DFT results

[HSEsol] WNbVCrC3 (Pm, #6): calculated band gap Eg = 0.0 eV
[HISS+SOC] HfAuAg (P4/nmm, #129): calculated band gap Eg = 0.0 eV
[LDA] Hf3Ti3Si4 (Amm2): calculated band gap Eg = 0.0 eV
[HISS+SOC] BaPdSn3, slab cut parallel to the (100) plane, ≈10-Å-thick layer: calculated band gap Eg = 0.0 eV
[r2SCAN+SOC] Mg4La5Al (P4/mmm, #123): calculated band gap Eg = 0.0 eV
[HISS] Nb3B2 (P4/mbm): calculated band gap Eg = 0.0 eV [measured: band gap = 0 eV (metallic, no gap)]
[HSE06] A15 V3Pt (Pm-3n): calculated band gap Eg = 0.0 eV [measured: band gap = 0 eV (a metal, no gap)]
[r2SCAN] Au5CuSn6 (P-31m, #162), (10-10) surface, 19.3 Å thick: calculated band gap Eg = 0.0 eV
[r2SCAN] RuCoGaGe (F-43m), (110) surface, 10.4 Å film: calculated band gap Eg = 0.0 eV
[PBEsol] CaZn2Si2 (I4/mmm, #139), (100) surface, 8.3 Å thick: calculated band gap Eg = 0.0 eV
[LDA] BaSrSbI (R3m, #160): calculated band gap Eg = 1.2 eV
[HSE06] Ta3W2Mo (P2/m, #10): calculated band gap Eg = 0.0 eV
[HSE06] Mg5MnPt6 (Immm, #71), (001) surface, 12.4 Å thick: calculated band gap Eg = 0.0 eV
[MVS] Y6BSe3S2 (C2/m, #12), (010) surface, 11.7 Å thick: calculated band gap Eg = 0.0 eV
[r2SCAN] Fr2Na3Br5 (C2/m, #12): calculated band gap Eg = 4.4 eV
[PBEsol+DMFT] MnCo4Ga5 (P4/mmm): calculated band gap Eg = 0.0 eV
[HISS] K2NaCdF6 (I4/m, #87), (100) surface, 6.0 Å thick: calculated band gap Eg = 0.0 eV
[r2SCAN] Mg3TaPd4 (P4/mmm), (110) surface, 10.3 Å film: calculated band gap Eg = 0.0 eV
[PBEsol] rubidium trichloromanganate (P4/mbm, #127) (remark: not the ground state): calculated band gap Eg = 0.8 eV
[HSE06] Rb2PtTe2 (Immm, #71): calculated band gap Eg = 1.7 eV
[WC] Rb (I4/mmm), (001) surface, 10.7 Å film: calculated band gap Eg = 0.0 eV [measured: bulk Rb (Im-3m): band gap = 0 eV (a metal, no gap)]
[BEEF-vdW] Ca2RuRhO6 (C2/m, #12): calculated band gap Eg = 0.0 eV
[TM] SrIrPdGa2 (P4/nmm), (100) surface, 8.7 Å film: calculated band gap Eg = 0.0 eV
[HISS+SOC] marrite (AgPbAsS3), (001) surface, 10.9 Å thick: calculated band gap Eg = 2.3 eV